First-principles data

Crystal, Symmetry, System, Functional, Cell volume per atom [Å³ per atom], experimental value
Zn2AsBr, No. 160, -, PET-OMAD-S (machine-learned potential), 24.9, -
zinc-blende CdS, F-43m, at 8 GPa, r2SCAN meta-GGA, 22.9, CdS (F-43m) at ambient pressure: volume 24.81 Å³/atom (diffraction)
Sr2Ni2Zn5F18, No. 2, -, PBE+U, 12.8, -
ScNi6AsP3, No. 187, uniaxially strained by -1.2% along [0001], WC, 12.2, -
NiIBr, No. 160, -, DFT-LDA, 24.6, -
LiCoInF6, No. 150, -, PBE+U, 12.4, -
cubic BAs, F-43m, -, PET-MAD-S 1.6 (machine-learned potential), 13.7, volume 13.63 Å³/atom (diffraction)
GaBN2, P-6m2, -, r2SCAN+rVV10, 12.5, -